| formula | symmetry | experimental value | method | energy of formation [eV/atom] |
|---|---|---|---|---|
| cubic SrF2 | Fm-3m | formation enthalpy -1218 kJ/mol, or -4.208 eV/atom (298 K) | revTPSS | -3.91 |
| LiGaSe2 | Pna21 | - | HSE06+D3 | -1.05 |
| dilithium metasilicate | Cmc21, #36 | formation enthalpy -1648.1 kJ/mol (298 K) | PBE+D3 | -2.62 |
| chalcopyrite CuGaSe2 | I-42d | formation enthalpy -316.6 kJ/mol | AM05 | -0.46 |
| chalcopyrite copper indium disulfide | - | formation enthalpy -221.7 kJ/mol | optB86b-vdW | -0.52 |
| tetragonal caesium superoxide | - | formation enthalpy -286.2 kJ/mol (single crystal, 298 K) | r2SCAN | -0.94 |
| Ba2EuSbO6 | Fm-3m | - | RPBE | -2.27 |
| rock-salt cadmium monoxide | - | formation enthalpy -61 kcal/mol (NaCl structure) | RPBE | -0.89 |
| hexagonal perovskite Ba5Nb4O15 | - | - | r2SCAN | -3.22 |
| Cu1 Nb3 O8 | P21/c, #14 | - | HSE06 | -2.43 |
| thallium arsenic selenide | R3m, #160 | - | optB86b-vdW | -0.30 |
| W18O49 | P2/m | formation enthalpy -13800 kJ/mol (monoclinic) | vdW-DF-cx | -2.21 |
| rock-salt MgS | Fm-3m | formation enthalpy -346 kJ/mol, or -1.793 eV/atom (298.15 K) | PET-OMat (a learned potential that was trained on PBE), at its own relaxed structure and not DFT's | -1.42 |
| Ta2AlC MAX phase | P63/mmc | - | PBEsol | -0.58 |
| Na1 O6 Sc1 Se2 | Pnma, #62 | - | LDA | -1.99 |
| cuprostibite (dicopper antimonide) | - | formation enthalpy -12 kJ/mol (thermochemical compilation) | r²SCAN+rVV10, corrected for spin-orbit coupling | 0.03 |